Formula, Symmetry, Case, experiment, Method, Volume per atom (PBE) [A^3/atom], ΔEf (PBE) [eV/atom]
MgZrGe, Pnma, compare: mixture, -, DFT (PBE), 19.17, -0.504
NiIrZn2, Fm-3m, compare: structure, -, DFT (PBE), 13.13, -0.203
LiPtAl2, Fm-3m, compare: mixture, volume 13.44 Å³/atom (diffraction), DFT (PBE), 14.11, -0.822
NiAs-type TiS, -, compare: structure, "volume 15.18 Å³/atom (diffraction), formation enthalpy -65 kcal/mol (298 K)", DFT (PBE), 14.86, -1.442
Ti4O5, I4/m, compare: mixture, -, DFT (PBE), 10.19, -2.697
tetragonal PtO, -, compare: mixture, "volume 12.34 Å³/atom (diffraction), formation enthalpy -0.369 eV/atom (298 K)", DFT (PBE), 13.24, -0.242
CaRh2P2, I4/mmm, compare: structure, -, DFT (PBE), 15.86, -0.981
MgAuIn, F-43m, compare: mixture, -, DFT (PBE), 23.18, -0.408